crystal, space group, case, functional, remark, result, observed
rhombohedral Ni9Co3Fe4, #166, -, GGA-PBEsol, -, enthalpy of formation -0.06 eV per atom, -
orthorhombic Ta3B4, #71, "Al dopant on a B site (Al_B) (9-fold site), 1 of 20 replaced", HSE, -, density of states within about 0.4 eV of the Fermi energy 0.239 states/eV per atom, -
monoclinic Nb4GeSe8, #12, "2D slab, N = 2 layers", rVV10, -, work function 5.56 eV, -
orthorhombic Ga3PtRu2, #65, -, r²SCAN, -, length of lattice vector a 4.194 Å; cell parameter along the b axis 12.74 Å; length of lattice vector c 3.104 Å; crystal density 12.14 g/cm³; nearest-neighbor distance averaged over all atoms 2.592 Å; shortest nearest-neighbor distance 2.571 Å, -
VCo2NiSi5, P3m1, "(11-20) surface, 5.6 Å film", GGA-PBEsol, "doubtful: the cells may differ in a second way, such as a distortion that only some of them made, so their differences needn't come from the stated change", work function 4.84 eV, -
triclinic WCu2O4, #2, -, vdW-DF, -, calculated widest gap in the density of states around EF 1.322 eV; calculated energy gap between occupied and unoccupied states 1.322 eV, "WCu2O4 (P1): band gap 1.97 eV (powder, diffuse reflectance)"
orthorhombic CuCsSe, #63, "neutral Se-site vacancy (V_Se), 36-atom supercell, referenced to the pure elements", MACE-MPA-0+D3(BJ) (machine-learned potential), -, E_f 3.35 eV, -
chalcopyrite ZnSnAs2, I-42d, -, HSE, -, calculated widest gap in the density of states around EF 0.729 eV; calculated energy gap between occupied and unoccupied states 0.729 eV, "band gap 0.7 eV (polycrystal, thermal gap from Arrhenius slope of high-temperature conductivity)"
L12 zirconium trialuminide, #221, -, r²SCAN, -, length of lattice vector a 4.083 Å, a = 4.073 Å (L1_2)
monoclinic KGeCl3 (potassium germanium chloride), #11, "In dopant on a Ge site (In_Ge), 1 of 6 replaced", GGA-PBEsol, -, total spin magnetic moment of the cell 1 μB; highest spin magnetic moment among all atomic sites 0.233 μB, -
rhombohedral Y8CN3, #166, -, optB88-vdW, -, density of states within about 0.4 eV of the Fermi energy 0.787 states/eV per atom, -
Heusler InCu2Y(110) slab, #225, 4.6 Å slab, r²SCAN, -, work function 3.38 eV, -
monoclinic SrWO4 (strontium tungstate), #15, "Ga dopant on a W site (Ga_W), 1 of 4 replaced", HSE, doubtful: it includes the strain energy of another functional's geometry, substitution energy E_sub 9.00 eV, -
tetragonal Al2ScLa(110) slab, #123, 12.5 Å slab, BLYP, doubtful: it includes the strain energy of another functional's geometry, surface energy per unit area 0.69 J/m^2, -
triclinic MnCl2Br2, #2, "neutral H interstitial defect (H_i), simulation box of 30 atoms", r²SCAN+rVV10, -, total spin magnetic moment of the cell 19 μB; highest spin magnetic moment among all atomic sites 3.830 μB, -
cubic AlCoSi, #216, "neutral Si-site vacancy (V_Si), 24-atom supercell, referenced to the pure elements", r²SCAN, -, E_f 3.20 eV, -
monoclinic In25Tl2Pd18, #12, small pair separation, r²SCAN, -, density of states within about 0.4 eV of the Fermi energy 0.260 states/eV per atom; pair binding energy (negative = bound) -0.029 eV, -
orthorhombic Fe2SrOSe2, #59, "Ba dopant on a Sr site (Ba_Sr), 1 of 4 replaced", GGA-PBEsol, not the ground state, substitution energy E_sub 0.09 eV, -
hexagonal PtLuAs, #194, "Al dopant on a Pt site (Al_Pt), 1 of 12 replaced", HSE, -, density of states within about 0.4 eV of the Fermi energy 0.200 states/eV per atom, -
monoclinic Pt2SnTiSe8, #12, "neutral Sn interstitial (Sn_i), 24-atom supercell, referenced to the pure elements", rVV10, doubtful: it relaxed to a cell whose proportions differ from the given one's by over 8%, E_f 0.47 eV, -
CaNiRuGe2, I-4m2, "neutral N interstitial, 25-atom cell, from the pure elements", GGA-PBEsol, -, E_f 0.65 eV, -
monoclinic SnGe4Si7, #8, "In dopant on a Ge site (In_Ge) (site 3 of 4), 1 of 12 replaced", r²SCAN, doubtful, substitution energy E_sub 0.91 eV, -
tetragonal Zr3Li, #139, "neutral Li-site vacancy (V_Li), simulation box of 32 atoms", r²SCAN, -, "avg. 1NN radial relaxation around the defect (+ outward, − inward) -0.031 Å; largest displacement magnitude among host-lattice atoms 0.179 Å", -
tetragonal MgK2Cl2I2, #139, "Te dopant on a Cl site (Te_Cl), 1 of 10 replaced", r²SCAN, -, calculated widest gap in the density of states around EF 2.627 eV; calculated energy gap between occupied and unoccupied states 0.963 eV, -
cubic IrPTe, #198, -, PET-OMAD-S (machine-learned potential), -, enthalpy of formation -0.52 eV per atom, -
2H-SnS2, P-3m1, "Ta substituting for Sn, 1 in 9", r²SCAN+D3(BJ), -, length of lattice vector a 3.657 Å; length of lattice vector c 5.915 Å; mean distance between the dopant and its 6 nearest neighbours 2.482 Å; relative change in volume per atom -0.465 %, -
GaAuMg6, -, "thin film exposing the (100) face, approximately 7 Å in thickness, {110}-oriented in the parent tetragonal frame, aluminum in place of the outermost magnesium", r²SCAN, doubtful, density of states within about 0.2 eV of the Fermi energy 0.526 states/eV per atom, -
orthorhombic ordered Sn0.25Si0.25Ge0.5, #26, -, HSE, -, calculated widest gap in the density of states around EF 0.384 eV; calculated energy gap between occupied and unoccupied states 0.384 eV, -
hexagonal perovskite rubidium cobalt trichloride(11-20) slab, -, 13.8 Å slab, GGA-PBEsol, -, work function 5.05 eV, -
cubic FeAgRb2F6, #225, "Mg dopant on an Ag site (Mg_Ag), 1 of 4 replaced", r²SCAN, not the ground state; doubtful, substitution energy E_sub -4.97 eV, -
Pb2CaO2Cl2, -, "Sb dopant on a Pb site (Sb_Pb) in a sheet, 1 of 10 replaced", HSE, doubtful, electron affinity 2.97 eV, -
Sr3Ca5, R-3m, -, TM, -, density of states within about 0.2 eV of the Fermi energy 1.233 states/eV per atom, -